Calculated properties

| formula | symmetry | case | experiment | theory | remark | result |
|---|---|---|---|---|---|---|
| FeS | P-6m2 | on the lattice of TiS | - | DFT (PBEsol) | - | density of states within about 0.2 eV of the Fermi level 0.829 states/eV per atom; mean Fermi velocity 3.524 10⁵ m/s; spin polarisation near the Fermi level -15.46 %; shear modulus (Hill average) 40.66 GPa; Young's modulus (Hill average) 100.5 GPa; elastic constant C11 133.7 GPa |
| cubic InNiPtMg | F4̄3m | under uniaxial strain of +2% in the [111] direction, other dimensions fixed | - | PBEsol+SOC | - | density of states within about 0.2 eV of the Fermi level 0.528 states/eV per atom; mean Fermi velocity 6.378 10⁵ m/s |
| rhombohedral In₄BN₂As₃ | R3m | - | - | DFT (PBEsol) | - | density of states within about 0.2 eV of the Fermi level 0.175 states/eV per atom |
| trigonal Cu₂Ni₇ | P3̄1m | at 12 GPa | - | DFT-LDA | - | density of states within about 0.2 eV of the Fermi level 1.508 states/eV per atom; spin polarisation near the Fermi level -66.76 %; largest spin moment on one atom 0.482 μB |
| monoclinic InGeBi | Cm | - | - | TM | - | density of states within about 0.2 eV of the Fermi level 0.453 states/eV per atom |
| fcc Ni | - | (110) plane strained biaxially by +0.5% | unstrained Ni (Fm-3m): ordered moment = 0.6 μB (for Ni, reduced to saturation at 0 K) | OFR2 | - | density of states within about 0.2 eV of the Fermi level 1.486 states/eV per atom; mean Fermi velocity 3.026 10⁵ m/s; spin polarisation near the Fermi level -78.28 %; largest spin moment on one atom 0.681 μB; energy relative to the unstrained cell 0.597 meV/atom; mean in-plane stress, positive in tension 2.141 GPa |
| γ′-Co₄N | - | +2.25% (001) biaxial strain, out-of-plane dimension fixed | Co4N (Pm-3m): ordered moment = 1.43 μB (film, for Co, 300 K, XMCD) | GAM | - | density of states within about 0.2 eV of the Fermi level 1.359 states/eV per atom; spin polarisation near the Fermi level -88.87 %; largest spin moment on one atom 2.032 μB; energy relative to the unstrained cell 13.36 meV/atom; mean in-plane stress, positive in tension 8.861 GPa |
| tetragonal RuCs₂Cl₅Br | I4mm | - | - | r2SCAN meta-GGA | - | density of states within about 0.2 eV of the Fermi level 0.552 states/eV per atom; spin polarisation near the Fermi level -100 %; largest spin moment on one atom 1.507 μB |
| trigonal AlAu₆La₂ | P3̄m1 | - | - | HSE06 hybrid DFT | - | density of states within about 0.2 eV of the Fermi level 0.361 states/eV per atom |
| tetragonal Pt₄VGe₃ | I4/mmm | - | - | SCAN | - | density of states within about 0.2 eV of the Fermi level 0.480 states/eV per atom; spin polarisation near the Fermi level 13.46 %; largest spin moment on one atom 1.785 μB |
| cubic BiIn | Fm3̄m | - | - | HSE06 hybrid DFT | - | density of states within about 0.2 eV of the Fermi level 0.577 states/eV per atom; mean Fermi velocity 11.89 10⁵ m/s |
| trigonal V₃S₂Se₄ | P3m1 | - | - | DFT-LDA | - | density of states within about 0.2 eV of the Fermi level 0.761 states/eV per atom; spin polarisation near the Fermi level -14.54 %; largest spin moment on one atom 0.554 μB |
| rhombohedral ZnCu₂Ni₂ | R3̄m | - | - | r2SCAN+rVV10 | - | density of states within about 0.2 eV of the Fermi level 0.715 states/eV per atom; spin polarisation near the Fermi level -58.44 %; largest spin moment on one atom 0.680 μB |
| 4H-Ag | P6₃/mmc | uniaxial strain ∥ [0001]: -3% | - | HSE12s | - | density of states within about 0.2 eV of the Fermi level 0.239 states/eV per atom; mean Fermi velocity 15.56 10⁵ m/s |
| cubic Pt₃Nb | Pm3̄m | uniaxial strain ∥ [001]: +1.5% | - | r2SCAN+SOC | - | density of states within about 0.2 eV of the Fermi level 1.300 states/eV per atom; mean Fermi velocity 2.343 10⁵ m/s; energy relative to the unstrained cell 2.045 meV/atom; uniaxial stress, positive in tension 2.853 GPa |
| Hf2AlC MAX phase | P63/mmc | - | - | optB86b-vdW | - | density of states within about 0.2 eV of the Fermi level 0.290 states/eV per atom |
| tetragonal Zn₄Cu₃Ag | P4/mmm | uniaxial strain ∥ [001]: +1.5% | - | r2SCAN+D3(BJ) | - | density of states within about 0.2 eV of the Fermi level 0.240 states/eV per atom |
| UCoP2 | P4/nmm | +1% uniaxial strain along [001] | - | DFT (PBEsol) | - | density of states within about 0.2 eV of the Fermi level 1.629 states/eV per atom; spin polarisation near the Fermi level 49.90 %; largest spin moment on one atom 1.258 μB; energy relative to the unstrained cell 0.444 meV/atom; uniaxial stress, positive in tension 0.889 GPa |
| monoclinic Ir₃Se₂Te₄ | C2/m | uniaxial strain ∥ [100]: +1.5% | - | v2-sregTM | - | density of states within about 0.2 eV of the Fermi level 0.184 states/eV per atom |
| orthorhombic PtIrW₂ | Pmmm | - | - | DFT-LDA | - | density of states within about 0.2 eV of the Fermi level 0.545 states/eV per atom; mean Fermi velocity 5.059 10⁵ m/s |
| Ni2GeSi | P4/nmm | -1.5% biaxial strain in the (001) plane | - | DFT-LDA | doubtful | density of states within about 0.2 eV of the Fermi level 0.293 states/eV per atom |
| Ta5Cr4 | I4/mmm | - | - | LAK | - | density of states within about 0.2 eV of the Fermi level 0.823 states/eV per atom |
| monoclinic MoTa₂Te₆ | C2/m | - | - | vdW-DF2 | doubtful | density of states within about 0.2 eV of the Fermi level 0.366 states/eV per atom |
| tetragonal PdPt₅Ta₄ | P4/mmm | uniaxial strain ∥ [100]: +1.5% | - | HSE06 hybrid DFT | - | density of states within about 0.2 eV of the Fermi level 0.524 states/eV per atom; uniaxial stress, positive in tension 5.521 GPa |
| monoclinic SnCoSc₂Ge | C2/m | - | - | r2SCAN meta-GGA | - | density of states within about 0.2 eV of the Fermi level 0.531 states/eV per atom |
| hexagonal SnIrHf | P6̄2m | - | - | DFT (PBEsol) | - | density of states within about 0.2 eV of the Fermi level 0.190 states/eV per atom |
| Tl2WBr6 | Fm-3m | -3% biaxial strain in the (111) plane, other dimensions held | - | vdW-DF3-opt1 | - | density of states within about 0.2 eV of the Fermi level 0.915 states/eV per atom; energy relative to the unstrained cell 11.20 meV/atom; mean in-plane stress, positive in tension -2.315 GPa |
| cubic Np | Im3̄m | - | Np (Pnma): shear modulus = 82.8 GPa (polycrystal, 298 K, ultrasonic pulse overlap), Young's modulus = 200 GPa (polycrystal, 298 K, From ultrasonic longitudinal and shear speeds), Poisson's ratio = 0.22 (polycrystal, 298 K, From ultrasonic longitudinal and shear speeds) | DFT (PBEsol) | - | density of states within about 0.2 eV of the Fermi level 3.320 states/eV per atom; mean Fermi velocity 2.951 10⁵ m/s; shear modulus (Hill average) 21.51 GPa; Young's modulus (Hill average) 62.34 GPa; energy relative to the Pnma structure 447.9 meV/atom; Poisson's ratio (Hill average) 0.449 |
| monoclinic In₃Au₂Sc₂ | C2/m | - | - | r2SCAN meta-GGA | - | density of states within about 0.2 eV of the Fermi level 0.364 states/eV per atom |
| orthorhombic Zn₂AuLaSi | Imm2 | - | - | r2SCAN meta-GGA | - | density of states within about 0.2 eV of the Fermi level 0.335 states/eV per atom |
| Pt6ZnSb | P4/mmm | +1.2% biaxial strain in the (001) plane | - | DFT (PBEsol) | - | density of states within about 0.2 eV of the Fermi level 0.546 states/eV per atom; energy relative to the unstrained cell 3.415 meV/atom; mean in-plane stress, positive in tension 2.850 GPa |
| rhombohedral Fe₂Te₃ | R3̄ | - | - | r2SCAN meta-GGA | - | density of states within about 0.2 eV of the Fermi level 0.742 states/eV per atom; spin polarisation near the Fermi level -26.16 %; largest spin moment on one atom 2.784 μB |